DFT results

r²SCAN+D4 run on orthorhombic aluminum telluride AlTe3 in No. 72, (1 0 0)-oriented surface finished: surface energy = 0.10 J/m2
the study of a defect (r²SCAN+rVV10, against HSE06's band edges) run on trigonal TeS in No. 152, hydrogen interstitial finished: defect's formation energy in mid-gap, under the growth that favours it = 1.41 eV
r²SCAN+rVV10 run on triclinic SnCd11Hg6Se6S12 in No. 1, (-1 2 1)-oriented surface finished: surface energy = 0.39 J/m2
r2SCAN run on orthorhombic Au2SrSiS4 in No. 23 finished: magnetic moment = 0.00 μB/atom
r2SCAN run on trigonal SrBaSiO4 in No. 143, (11-20)-oriented surface finished: surface energy = 0.82 J/m2
G0W0 with spin-orbit coupling run on rhombohedral CdCN2 in No. 166 finished: calculated band gap = 4.17 eV
r2SCAN run on tetragonal SiC2N4 in No. 118, (1 0 0)-oriented surface finished: surface energy = 1.14 J/m2
r2SCAN run on orthorhombic strontium lanthanum germanide Sr3La4Ge13 in No. 63 finished: formation energy = -0.68 eV/atom
r2SCAN run on tetragonal MgLiSbO4 in No. 91 finished: magnetic moment = 0.00 μB/atom
r2SCAN run on orthorhombic Al2SbO5F in No. 62, (3 1 0)-oriented surface finished: surface energy = 1.34 J/m2
r2SCAN run on tetragonal cerium palladium oxide Ce3Pd2O8 in No. 139 finished: bulk modulus = 171 GPa
OFR2 run on triclinic IrNi7As7TeSe8 in No. 1 finished: volume = 16.9 Å³/atom
r2SCAN run on tetragonal Ag4SiO5 in No. 82 finished: formation energy = -0.88 eV/atom
r2SCAN run on orthorhombic W4CoNi4Pt3 intermetallic in No. 25 finished: shear modulus = 119 GPa, Young's modulus = 312 GPa
r2SCAN run on Be2C in Fm-3m finished: formation energy = -0.27 eV/atom [experiment: formation enthalpy -117 kJ/mol (298 K, solution calorimetry in hydrochloric acid)]
r²SCAN+rVV10 run on cubic Ti2MoHg intermetallic in No. 225, (1 1 1)-oriented surface finished: surface energy = 2.32 J/m2
r2SCAN run on rhombohedral lithium zirconium nitride Li2Zr3N4 in No. 166 finished: formation energy = -1.58 eV/atom
r2SCAN run on orthorhombic yttrium niobium nitride YNbN2 in No. 62 finished: volume = 12.6 Å³/atom
r²SCAN+rVV10 run on rhombohedral BiSb2Te4 in No. 166, (0001)-oriented surface finished: surface energy = 0.19 J/m2
HSE06, as a correction to r²SCAN+rVV10 run on tetragonal barium calcium molybdenum oxide Ba2CaMoO6 in No. 87, (0 0 1)-oriented surface, against: GaAs (remark: from the mean of two faces 1.1 eV apart; about 1.1 eV more on a face of like energy) finished: ionisation energy by HSE06 = 5.82 eV, electron affinity by HSE06 = 2.27 eV
r2SCAN run on rhombohedral lanthanum iridium oxide La31IrO48 in No. 148, (02-21)-oriented surface (remark: may be polar) finished: surface energy = 0.89 J/m2
r2SCAN run on orthorhombic BiLaO2Se in No. 38 finished: density = 7.57 g/cm³, cohesive energy = 5.08 eV/atom
HSE06 run on Cu2SiS3 in C2 finished: calculated least direct gap = 1.54 eV [experiment: Cu2SiS3 (Cc): band gap 2.56 eV (powder)]
r2SCAN run on scheelite-type RuKO4 finished: formation energy = -1.23 eV/atom